hexagonal Pd6BiAs2 (space group No. 189) | r2SCAN | cell volume per atom: 16.7 Å³/atom
Ta4AlC3 MAX phase | r2SCAN | magnetic moment: 0.00 μB/atom
Tm6AgTe2 (space group P-62m), face: (0 0 1) | r²SCAN, with faces that a learned potential relaxed and DFT didn't | formation energy of a 5 nm nanoparticle from MLIP-relaxed slabs (no DFT relaxation): -0.503 eV atom⁻¹
tetragonal W5OsSi2 (space group No. 99) | LDA | calculated band gap: 0.00 eV
α-GeSe (space group No. 62) | r²SCAN+D4 | energy of exfoliation: 26.8 meV/Å^2 | non-dispersion part of the exfoliation energy: 13.4 meV/Å^2
ScAlO3 (space group C2/m), O vacancy | r²SCAN, against HSE06's band edges | oxygen-vacancy donor ionization energy (EC − ED): 2.68 eV
trigonal Lu2Cu3AlS6 (space group No. 157) | r2SCAN | cell volume per atom: 19.2 Å³/atom
orthorhombic ScGaTe2Se (space group No. 62) | r2SCAN | compression modulus: 32 GPa
orthorhombic Ti2Nb2N3 (space group No. 51) | r2SCAN | ΔEf: -1.49 eV atom⁻¹
tetragonal CsSc2OTe2 (space group No. 123) | r2SCAN | ρ_calc: 4.90 g cm⁻³ | energy relative to competing phases: 14 meV per atom | atomisation energy per atom: 4.73 eV atom⁻¹ | density of states at the Fermi energy: 0.31 per eV per atom
cubic Fe5Co3 (110) surface (space group No. 229) | r2SCAN | surface energy γ: 2.71 J/m²
Ga2TiO5 (space group Pnma) | r2SCAN | ρ_calc: 4.54 g cm⁻³ | energy relative to competing phases: 105 meV per atom | atomisation energy per atom: 5.49 eV atom⁻¹
monoclinic Ba4WO7 (001) surface (space group No. 4) | r2SCAN | Ead (intact H2, r2SCAN): -0.17 eV
gamma2-Mn5Al8 (11-20) surface | r2SCAN | work function: 4.31 eV
rhombohedral Mg2Cu3Ga (10-14) surface (space group No. 166) | r2SCAN | surface energy γ: 1.48 J/m²
orthorhombic Co3Ga2Ge2 (010) surface (space group No. 65) | r2SCAN | work function: 4.91 eV
tetragonal Li2Cu2HgZnSn2S8 (space group No. 81) | r2SCAN | compression modulus: 55 GPa
monoclinic Ce2Ta2C3 (space group No. 12) | PBEsol | ΔEf: -0.51 eV atom⁻¹
cubic Zr3Pt3Sb4 (space group No. 220), compare: mixture | PBEsol against the same mixture | ΔE vs. competing-phase mixture (PBEsol): 13 meV per atom
monoclinic Al4Ge3O12 (space group No. 12) | r2SCAN | ρ_calc: 4.68 g cm⁻³ | energy relative to competing phases: 22 meV per atom | atomisation energy per atom: 5.75 eV atom⁻¹
OsO2 (space group P42/mnm) | r2SCAN | shear modulus: 109 GPa | Young's modulus (Y): 293 GPa
cubic PaIr3 (space group No. 221) | r2SCAN | magnetic moment: 0.00 μB/atom
half-Heusler TaIrGe | r2SCAN | ΔEf: -0.70 eV atom⁻¹
tetragonal CdSiAs2 (space group No. 115) | r²SCAN+rVV10 | calculated band gap: 0.00 eV; vs experimental value: CdSiAs2 (chalcopyrite, I-42d): band gap = 1.55 eV
orthorhombic WTeS (space group No. 58) | r²SCAN+rVV10 | shear modulus: 34 GPa | Young's modulus (Y): 83 GPa
wurtzite CdTe (space group P63mc) | HSE06 | calculated band gap: 1.61 eV; vs experimental value: CdTe (P63mc): band gap = 1.47 eV (film, UV-Vis absorption)
Sb3AsI12Br8Cl24 (space group P-1) | DD-r²SCANH with spin-orbit coupling | calculated band gap: 1.80 eV
orthorhombic Hf6IrGa2 (space group No. 63) | r2SCAN | cell volume per atom: 19.9 Å³/atom
InAlP2 (space group P-4m2) | HSE06 | magnetic moment: 0.00 μB/atom
orthorhombic MgGaBO4 (013) surface (space group No. 74) | r2SCAN (remark: may be polar) | surface energy γ: 0.58 J/m²
monoclinic AgGaSi3H2Br2Cl (space group No. 12) | r2SCAN | ΔEf: -0.38 eV atom⁻¹
monoclinic Cs2AsTe3 (space group No. 14) | r²SCAN+rVV10 | ρ_calc: 4.76 g cm⁻³ | energy relative to competing phases: 3 meV per atom | atomisation energy per atom: 2.79 eV atom⁻¹